Simulation summary

Crystal & Space group & Case & Functional & Remark & Result & measured \\
\hline
tetragonal Li$_{2}$Si$_{2}$O$_{5}$ & I4$_{1}$/a & - & GGA-PBEsol & - & density 1.827 g/cm³; mean distance to the nearest neighbour 1.677 Å; lattice constant a 12.03 Å; lattice constant c 7.543 Å; mean distance from the Li site to its 3 nearest neighbours 1.909 Å & Li2Si2O5 (amorphous): density 2.347 g/cm³ \\
tetragonal ZnCo$_{6}$GeC$_{2}$ & P4/mmm & -0.8% biaxial strain in the (001) plane & GGA-PBE & - & density of states within about 0.2 eV of the Fermi level 0.569 states/eV per atom & - \\
α-cristobalite SiO2 & P41212 & +2% uniaxial strain along [110], other dimensions held & GGA-PBE & without LO-TO splitting & top optical phonon 1176 cm-1 & unstrained SiO2 (P41212): highest zone-centre phonon 1196 cm⁻¹ (powder, infrared spectroscopy) \\
monoclinic AlGa$_{5}$N$_{6}$ & Cm & +1.6% biaxial strain in the (010) plane & GGA-PBEsol & - & volume 11.5 Å³/atom & - \\
trigonal AlInCu$_{2}$O$_{4}$ & P$\bar{3}$m1 & +1% biaxial strain in the (10-10) plane & GGA-PBEsol & - & energy relative to the unstrained cell 2.432 meV/atom; mean in-plane stress, positive in tension 3.283 GPa & - \\
tetragonal Ni$_{2}$LaB$_{2}$C & I4/mmm & - & GGA-PBEsol & - & density of states within about 0.2 eV of the Fermi level 0.387 states/eV per atom & - \\
YNbO4 & P-4m2 & - & GGA-PBEsol & doubtful & mean electron mass 0.60 m_e & - \\
t-Se & - & -1.6% uniaxial strain along [11-20] & PBE+D3(BJ) & - & volume 24.0 Å³/atom & unstrained Se (P3121): volume 26.10 Å³/atom (diffraction) \\
rhombohedral TaWC$_{2}$ & R$\bar{3}$m & - & GGA-PBE & - & volume 10.8 Å³/atom & - \\
Cs-I & - & - & GGA-PBE & - & bulk modulus 2 GPa & bulk modulus 2 GPa (300 K) \\
monoclinic H2CoSeO5 & C2/c & -2% biaxial strain in the (001) plane & GGA-PBE & - & largest spin moment on one atom 2.595 μB; energy relative to the unstrained cell 3.863 meV/atom; mean in-plane stress, positive in tension -2.511 GPa & - \\
InAl2Sb3 & P3m1 & - & DFT-LDA & without LO-TO splitting & top optical phonon 325 cm-1 & - \\
trigonal Mo$_{2}$Se$_{3}$Te & P3m1 & +0.75% biaxial strain in the (0001) plane & DFT-LDA & - & volume 20.7 Å³/atom & - \\
monoclinic Ga$_{2}$Ni$_{2}$BaO$_{7}$ & C2/c & - & PBE+U & - & largest spin moment on one atom 2.050 μB & - \\
Ta5N6 & P63/mcm & - & PET-OMat-S (machine-learned potential) & - & volume 11.2 Å³/atom & volume 10.92 Å³/atom (diffraction) \\
orthorhombic GaIn$_{2}$P$_{2}$As & Imm2 & - & DFT-LDA & - & hole mass (harmonic mean over directions) 0.100 m_e & - \\
trigonal Cd$_{4}$S$_{3}$Te & P3m1 & -1.2% biaxial strain in the (0001) plane & PET-MAD-S 1.6 (machine-learned potential) & - & volume 27.2 Å³/atom & - \\
cubic Li$_{2}$O & Pn$\bar{3}$m & - & DFT-LDA & - & calculated smallest direct gap 3.355 eV & - \\
monoclinic Cu$_{5}$In$_{3}$O$_{4}$ & Cm & - & rSCAN & doubtful & density of states within about 0.4 eV of the Fermi level 0.179 states/eV per atom & - \\
tetragonal GeNi$_{2}$O$_{4}$ & I$\bar{4}$2m & on the lattice of GeCu2O4 & GGA-PBE & - & largest spin moment on one atom 0.056 μB & unstrained GeNi2O4 (cubic, Fd-3m): ordered moment 2.2 μB (for Ni, 4.2 K) \\
hexagonal PtCoFe$_{2}$ & P$\bar{6}$m2 & - & GGA-PBEsol & - & volume 12.3 Å³/atom & - \\
trigonal PbGe$_{3}$ & P3m1 & - & r²SCAN & - & volume 27.1 Å³/atom & - \\
orthorhombic Ta$_{2}$O$_{5}$ & Cmmm & -1% biaxial strain in the (010) plane & PET-MAD-S 1.6 (machine-learned potential) & - & energy relative to the unstrained cell 4.412 meV/atom; mean in-plane stress, positive in tension -5.216 GPa & - \\
wurtzite BeS & P6$_{3}$mc & - & SevenNet-0 (machine-learned potential) & - & shear modulus (Hill average) 50.06 GPa; Young's modulus (Hill average) 127.9 GPa; elastic constant C11 173.1 GPa; elastic constant C12 67.25 GPa; elastic constant C13 54.83 GPa; elastic constant C33 164.6 GPa & - \\
orthorhombic CoMgGeO$_{4}$ & Imma & - & rigid-ion Morse (force field) & without LO-TO splitting & top optical phonon 835 cm-1 & - \\
orthorhombic In$_{3}$PAs$_{2}$ & Imm2 & - & r²SCAN & - & hole mass (harmonic mean over directions) 0.070 m_e; shear modulus (Hill average) 30.64 GPa; Young's modulus (Hill average) 78.75 GPa; Poisson's ratio (Hill average) 0.285; Vickers hardness (empirical estimate) 4.627 GPa & - \\
orthorhombic FeY$_{3}$B$_{7}$ & Cmcm & - & CHGNet 0.3.0 (machine-learned potential) & - & volume 11.4 Å³/atom & volume 11.59 Å³/atom (diffraction) \\
rhombohedral Ga$_{3}$Al$_{2}$Sb$_{3}$Bi$_{2}$ & R3m & +2% biaxial strain in the (0001) plane & GGA-PBEsol & - & volume 30.8 Å³/atom & - \\
monoclinic SnZrS$_{4}$ & P2/m & - & r2SCAN+rVV10 & - & volume 23.2 Å³/atom & - \\
hexagonal ZnMg & P6$_{3}$/mmc & -1% biaxial strain in the (0001) plane & CHGNet 0.3.0 (machine-learned potential) & - & volume 18.1 Å³/atom & - \\
monoclinic Zn2HgBeTe4 & #5 & - & GGA-PBEsol & - & shortest distance from Hg to its first shell of neighbours 2.775 Å; longest distance from Hg to its first shell of neighbours 2.788 Å & - \\
InGaO3 & R3c & +2% biaxial strain in the (10-10) plane, other dimensions held & HSE06@PBE & - & calculated band gap 2.97 eV & unstrained InGaO3 (β-Ga2O3 type, C2/m): band gap 3.3 eV (approximate) \\